1. ordered Ta₀.₇₅Nb₀.₂₅C (Pm3̄m): DFT (PBE) mean atomic volume 11.2 Å3/atom
2. RhFeSc (Imma): DFT (PBE) length of lattice vector a 4.828 Å, b 5.384 Å, c lattice constant 7.145 Å, ρ 7.285 g/cm^3, mean NN distance 2.616 Å, mean bond length at the Fe site for 6-fold coordination 2.499 Å
3. W (Im-3m), (110) surface, 15.6 Å film: DFT (PBEsol) average DOS within approximately ±0.2 eV of the Fermi level 0.609 states/eV per atom
4. chalcopyrite magnesium silicon arsenide (I4̄2d), (110) face, 6.3 Å thick film: PBEsol+D3(BJ) ionization energy 5.10 eV
5. HfZrO4 (Pc), (010) surface, 5.2 Å film: DFT (PBEsol) EA 3.39 eV
6. MoWSe4 (P-6m2), neutral H interstitial, 24-atom cell: HSE03 (remark: doubtful) net magnetic moment of the simulation cell (spin only) 0.500 μB, largest local spin magnetic moment μ_spin 0.127 μB
7. ilmenite-type LiNbO3 (R-3), N substituting for O, 1 in 24: DFT (PBEsol) length of lattice vector a 5.201 Å, c lattice constant 14.21 Å, avg. dopant–NN distance (4 neighbors) 2.140 Å, ΔV/V (per-atom volumes) 0.365 %
8. lithium metaaluminate (P4₁2₁2), (001) face, 4.7 Å thick film: HSE06@PBE EA 2.25 eV
9. B2 RuZr (Pm3̄m): DFT (PBE) length of lattice vector a 3.270 Å; vs observed: a = 3.25 Å (diffraction)
10. palladium monotelluride, (112̄0)-oriented film, roughly 10 Å in thickness, outermost Pd sites occupied by Ca: DFT (PBE) average DOS within approximately ±0.2 eV of the Fermi level 0.526 states/eV per atom
11. MoTe2, Bi substituting for Mo in a sheet, 12.5% Bi: DFT (PBEsol) work function Φ 4.71 eV
12. TiSiC₂ (P6₃mc), (101̄0) face, 8.3 Å thick film: DFT (PBE) mean NN distance 1.874 Å, film thickness t from the outermost nuclear positions 7.893 Å, shortest nearest-neighbor distance 1.807 Å
13. Ca2TiNbO6 (P4/mmm): DFT (PBEsol) ΔH_f -3.03 eV atom⁻¹
14. hexagonal germanium oxide: DFT-LDA mean atomic volume 12.9 Å3/atom; vs observed: volume = 13.53 Å³/atom (diffraction)
15. tungsten digermanide (I4/mmm), neutral V_Ge defect, 27-atom supercell: DFT (PBE) average displacement of first-nearest-neighbor atoms away from the defect site -0.037 Å, largest atomic shift in the host crystal 0.374 Å
16. InNiTh (P6̄2m), (101̄0) face, 12.5 Å thick film: r2SCAN meta-GGA work function Φ 3.07 eV